monoclinic MgSn₂Se₃ (magnesium tin selenide) (space group #12), ordered, space group Immm by HSE06 → theoretical band gap Eg 0.43 eV
hexagonal MoS₂ (molybdenum sulfide) (space group #187) by HSE06+D3(BJ) → theoretical band gap Eg 1.57 eV
Zr3Rh2PdAlIn2 (space group Amm2), -2% biaxial strain in the (001) plane by HSE06 → theoretical band gap Eg 0.00 eV
monoclinic ZrPt₂SSe₅ (space group #8) by HSE06+D3 → theoretical band gap Eg 1.11 eV
Ba2ZrTiO6 (space group P4/mmm) by SCAN → theoretical band gap Eg 2.23 eV; vs expt.: Ba2ZrTiO6 (alloy, Pm-3m): band gap = 3.3 eV (diffuse reflectance)
monoclinic Mo₃ReS₆Te₂ (space group #8), under 4 GPa pressure by r2SCAN+D3(BJ) → theoretical band gap Eg 0.00 eV
tetragonal Ag₈Sn intermetallic (space group #139) by HSE06 → theoretical band gap Eg 0.00 eV
triclinic BeAg₂SiS₄ (space group #1) by HSE06 → theoretical band gap Eg 2.89 eV